{"formula": "ordered In₀.₂₅Ga₀.₂₅Al₀.₅P", "sg": "Pm", "case": "under uniaxial strain of +0.75% in the [010] direction", "xc": "GGA-PBEsol", "mean atomic volume [Å^3/atom]": 21.6}
{"formula": "lead calcium zirconium oxide PbCaZr₂O₆", "sg": "P4/mmm", "xc": "LDA", "calculated energy band gap [eV]": 2.76}
{"formula": "ordered PtGe₀.₁₂₅Si₀.₈₇₅", "sg": "Pm", "xc": "SevenNet-0 (machine-learned potential)", "mean atomic volume [Å^3/atom]": 15.7}
{"formula": "CsCl-type AuCd", "xc": "BLYP", "mean atomic volume [Å^3/atom]": 21.3, "measured": "volume 18.30 Å³/atom (diffraction)"}
{"formula": "β1-NiZn", "case": "under uniaxial strain of +3% in the [100] direction", "xc": "LDA", "mean density of states in a window of roughly ±0.2 eV centred on EF [states/eV per atom]": 0.332}
{"formula": "rock-salt LiCl", "xc": "PBE+D4", "electron effective mass [m_e]": 0.46}
{"formula": "Cd3CSe", "sg": "Pmmm", "xc": "MACE-MPA-0 (machine-learned potential)", "remark": "doubtful: it relaxed to a cell whose proportions differ from the given one's by over 8%", "G_VRH [GPa]": 10.21, "modulus of elasticity (Hill average) [GPa]": 28.67}
{"formula": "Na₂HPO₄", "sg": "P2₁", "case": "under uniaxial strain of -0.5% in the [010] direction", "xc": "GGA-PBEsol", "mean atomic volume [Å^3/atom]": 11.4}
{"formula": "ordered BaZr₀.₅Ti₀.₅O₃", "sg": "P4/mmm", "case": "under 8 GPa", "xc": "LDA", "volumetric strain [%]": -3.941}
{"formula": "WSe2", "case": "sheet", "xc": "r2SCAN+rVV10", "E_vac − E_CBM [eV]": 3.65}
{"formula": "Sb", "sg": "P4/mmm", "xc": "GGA-PBEsol", "mean atomic volume [Å^3/atom]": 28.7, "measured": "Sb (R-3m): volume 30.14 Å³/atom (diffraction)"}
{"formula": "Sr3Al2Sn2", "sg": "Immm", "case": "+4.5% biaxial strain in the (001) plane", "xc": "MACE-MPA-0 (machine-learned potential)", "mean atomic volume [Å^3/atom]": 33.7, "measured": "unstrained Sr3Al2Sn2 (Immm): volume 31.21 Å³/atom (diffraction)"}
{"formula": "Mg₂TiSiO₆", "sg": "R3", "case": "under uniaxial strain of -2.4% in the [112̄0] direction", "xc": "GGA-PBEsol", "E_strain [meV/atom]": 5.467, "axial stress under uniaxial loading (tensile positive) [GPa]": -7.535}
{"formula": "NaHg₂ intermetallic", "sg": "Fd3̄m", "case": "under 2.5 GPa", "xc": "GGA-PBEsol", "remark": "doubtful", "mean density of states in a window of roughly ±0.2 eV centred on EF [states/eV per atom]": 0.350}
{"formula": "ordered Si₀.₅Sn₀.₅", "sg": "Fm3̄m", "xc": "GGA-PBEsol", "longitudinal wave velocity of the polycrystalline aggregate [km/s]": 4.355, "polycrystalline transverse sound velocity [km/s]": 2.058, "Debye temperature derived from elastic moduli [K]": 247.1}
{"formula": "Zr₃Cu intermetallic", "sg": "Pm3̄m", "case": "under uniaxial strain of -1.5% in the [111] direction", "xc": "MS2", "mean atomic volume [Å^3/atom]": 19.5}